DFT results

MACE-MPA-0+D3(BJ) (machine-learned potential) predicts that ordered In0.5Ga0.5P (#156) (periodic 2/2 multilayer) has a cell volume per atom of 23.1 Å3/atom. DFT-r2SCAN predicts that Hg4SrBiAs (#166) (periodic 2/2 multilayer) has a cell volume per atom of 28.0 Å3/atom. DFT-r2SCAN gives epsilon1-tricopper germanide (#59) a lattice parameter a of 4.176 Å, a b lattice parameter of 5.246 Å, a lattice constant c of 4.522 Å, a mass density of 8.827 g/cc, an average nearest-neighbor distance of 2.569 Å and a mean Ge–neighbor distance (12 nearest neighbors) of 2.597 Å. In the lab, Cu3Ge (Pmmn) shows a = 4.2 Å (on the paper's own axes). revTPSS gives Hf3Ti3Te4Se2 (R32) (1 + 1 superlattice) (remark: doubtful: it includes the strain energy of another functional's geometry) a formation energy per atom of -0.88 eV atom⁻¹. DFT-r2SCAN gives ordered Cd0.5Hg0.5Se (#123) (periodic 3/3 multilayer) a near-Fermi-level density of states (DOS, window half-width ≈ 0.4 eV) of 0.383 states/eV per atom. DFT-PBEsol gives Sn3Ge3S2Se2Te2 (Pmn21) (2 + 2 superlattice) a formation energy per atom of -0.27 eV atom⁻¹. v2-sregTM predicts that BaPdAgSb2 (#129) has a near-Fermi-level density of states (DOS, window half-width ≈ 0.4 eV) of 0.364 states/eV per atom. mTASK gives a two-dimensional crystal of Sc2Se3 (scandium sesquiselenide) (bilayer, parallel stacking, Se above subsurface Se) a calculated minimum direct band gap of 3.065 eV.